Sr2NaLaIr (space group P4/mmm) / HISS / V/N 41 Å3/atom
V3GaO8 (space group Cm) / SevenNet-l3i5 (machine-learned potential) / V/N 12 Å3/atom
Mg4LiAg2 (space group R-3m) / r²SCAN+SOC / V/N 20 Å3/atom
Li2SiSeS2 (space group Cc) / HSE / V/N 21 Å3/atom
CsRbTe (space group F-43m) / WC / V/N 54 Å3/atom
Hf2Rh (space group P-3m1) / r²SCAN / V/N 18 Å3/atom
C40 TaSi2 (space group P6222), at 10 GPa / GGA-PBEsol / V/N 14 Å3/atom; vs experiment: TaSi2 (P6422) at ambient pressure: volume = 14.47 Å³/atom (diffraction)
BaPt4Cd (space group F-43m), +2% biaxial strain in the (001) plane / GGA-PBEsol / V/N 19 Å3/atom
PdIn2 (space group I4/mcm) / BLYP / V/N 23 Å3/atom
Ca2PbTe3 (space group P-3m1) / PET-OMAD-S (machine-learned potential) / V/N 32 Å3/atom
Rb3AuCl2 (space group I4/mmm) / AM05 / V/N 39 Å3/atom
Li2PdGa (space group F-43m) / r²SCAN / V/N 14 Å3/atom
RuO4 (space group C2/c), at 6 GPa / HSE06+D3 / V/N 13 Å3/atom
ordered TaZr0.5Ti0.5N2 (space group P3m1) / PET-OMAD-S (machine-learned potential) / V/N 10 Å3/atom
Ga3AsS2 (space group Immm) / GGA-PBEsol / V/N 18 Å3/atom
BaCa2Zn (space group P4/mmm) / vdW-DF-cx / V/N 35 Å3/atom